DD-RSH-CAM predicts that S [C2/c] (+3% shear strain between [010] and [001]) has a calculated direct band gap of 3.530 eV. M06 gives Na3PSe4 (sodium tetraselenophosphate) [#31] a calculated direct band gap of 3.595 eV. r²SCAN predicts that MgSc2GeN4 [I-42m] (-1% uniaxial strain along [100]) has an average volume per atom of 13 Å3/atom. TM predicts that LiLa2AuO2Te2 [#115] (fixed LiLa2AuO2Se2 cell) has a hole effective mass (harmonic mean over directions) of 0.350 m0. mBEEF predicts that hematophanite (Pb4Fe3O8Cl) (at a pressure of 3 GPa) has a calculated bandgap energy of 0.0 eV. DD-r2SCANH gives V2MoO8 (vanadium molybdenum oxide) [#35] a calculated bandgap energy of 2.3 eV. r²SCAN predicts that Si (silicon) [#12] (under biaxial strain of +1.2% in the (010) plane) (remark: without LO-TO splitting) has a maximum zone-center phonon frequency (no LO-TO splitting) of 529 cm⁻¹. Measurements on unstrained Si (diamond cubic, Fd-3m) find a highest zone-centre phonon of 520 cm⁻¹ (single crystal, micro-Raman). PBEsol predicts that Y2CoNi4Si3 (yttrium cobalt nickel silicide) [#115] (at a pressure of 4 GPa) has a total magnetic moment per atom of 0.2 Bohr magnetons per atom. TPSS predicts that V4FeIr5 intermetallic [#123] has a density of states N(E) averaged over approximately E_F ± 0.2 eV of 1.139 states/eV per atom, a spin polarization ratio near the Fermi energy of 1.84 % and a maximum local spin moment of 2.636 μ_B. HSE06 predicts that MnRh4Au intermetallic [#2] has a calculated bandgap energy of 0.0 eV. PBEsol gives TaRuCu4 intermetallic [#216] an enthalpy of formation of 0.0 eV per atom. rev-vdW-DF2 gives VZrS2Se2 [#164] (at a pressure of 3 GPa) a volumetric strain of -7.071 %. LDA predicts that TaNb3C4 (tantalum niobium carbide) [#221] has an enthalpy of formation of -0.6 eV per atom. optPBE-vdW gives N [R-3c] (at 1 GPa) a calculated bandgap energy of 6.8 eV. Measurements on N2 (Pa-3) find an optical gap of 8.5 eV (film, 6 K, VUV absorption). HSE06 gives Mg5Zr4 [I4/mmm] (+1% biaxial strain in the (110) plane) a calculated bandgap energy of 0.0 eV. HSE06 gives Y3GeC [Pm-3m] an average volume per atom of 22 Å3/atom. rVV10 predicts that C2N2Se [#64] has a hole effective mass (harmonic mean over directions) of 1.607 m0. B3LYP gives KSrSiO3F [P-6m2] (on the lattice of KSrCO3F) a calculated direct band gap of 4.813 eV. PBEsol gives SrGeH6 [Fm-3m] a VRH shear modulus G of 11.43 GPa, a Hill-averaged Young's modulus of 30.12 GPa, a single-crystal elastic constant C11 of 71.55 GPa, a single-crystal elastic constant C12 of 5.64 GPa and a single-crystal elastic constant C44 of 4.55 GPa. PBEsol gives IrCoSi (iridium cobalt silicide) [#129] a single-crystal elastic constant C44 of 60.12 GPa, a transverse wave speed c_T in a polycrystalline solid of 2.626 km/s and a Θ_D (elastic) of 383.1 K. PBEsol gives MoAu2 intermetallic [#63] a density of states N(E) averaged over approximately E_F ± 0.2 eV of 0.858 states/eV per atom. r²SCAN predicts that PtCu6 [R-3] (on the lattice of NiCu6) has a calculated bandgap energy of 0.0 eV. r²SCAN predicts that Cu6SiGe [#25] (ε_[100] = -2%, uniaxial) has a reflectivity R(λ = 589 nm) of 44.80 %, an index of refraction at 589 nm of 2.772, an Im(ñ) at 589 nm of 2.421, an index of refraction at 193 nm of 1.502 and an Im(ñ) at 193 nm of 2.005. mBJ gives AgGaP2Se6 [#163] (under biaxial strain of -0.5% in the (0001) plane) a calculated direct band gap of 1.451 eV. In the lab, unstrained AgGaP2Se6 (α, orthorhombic, Pbca) shows a band gap of 2.6 eV.